Simulation summary

crystal; space group; system; theory; remark; result; lab value
L12 TiIr3; Pm-3m; -; r²SCAN-L; -; volume 15 Å³/atom; volume 14.36 Å³/atom (diffraction)
CaAlInO4; #11; -; HSE06 hybrid DFT; -; formation energy -2.5 eV/atom; -
Sc3SeP2; Immm; -; HSE06 hybrid DFT; -; formation energy -1.8 eV/atom; -
Na3UO4; I4/mmm; -; TPSSh; -; theoretical band gap 2.3 eV; -
Ga3AlNAs3; #6; +0.5% biaxial strain in the (001) plane; MACE-MPA-0+D3(BJ) (machine-learned potential); -; volume 19 Å³/atom; -
ordered Sc0.5Ga0.5N; #10; -; DFT (PBEsol); -; formation energy -1.1 eV/atom; -
BeZnSe2; #26; -; r2SCAN meta-GGA; -; theoretical smallest direct gap 2.981 eV; -
MnRhPtZn; #216; -; DFT (PBEsol); without LO-TO splitting; highest zone-center phonon frequency 231 cm-1; -
FeRuSi8; #65; -; r2SCAN meta-GGA; without LO-TO splitting; highest zone-center phonon frequency 467 cm-1; -
ScAlF6; Fm-3m; -; PET-MAD-S 1.6 (machine-learned potential); -; lowest optical phonon at the zone centre (negative if imaginary) -38.07 cm⁻¹; -
Cs2AlH5; #123; -; HSE06 hybrid DFT; -; theoretical band gap 3.2 eV; -
Sr2HfS4; #55; -; r2SCAN meta-GGA; -; theoretical smallest direct gap 1.866 eV; -
Cu2HgSiS2Se2; Fmm2; -; PET-OMAD-S (machine-learned potential); -; formation energy -0.4 eV/atom; -
ordered Al0.25In0.75P0.75Sb0.25; #6; +1.2% uniaxial strain along [100]; r2SCAN meta-GGA; -; lowest optical phonon at the zone centre (negative if imaginary) 48.03 cm⁻¹; -
L21 NbCo2Al; -; +1.5% shear strain between [001] and [110]; PBEsol+SOC; -; "density of states within about 0.2 eV of the Fermi level 0.359 states/eV per atom; largest spin moment on one atom 1.004 μB; largest orbital moment on one atom, in size 0.036 μB"; unstrained NbCo2Al (Fm-3m): ordered moment 0.67 μB (for Co)
CaTi2Pt2; #139; on the lattice of CaZr2Pt2; r2SCAN meta-GGA; -; lowest optical phonon at the zone centre (negative if imaginary) 91.87 cm⁻¹; -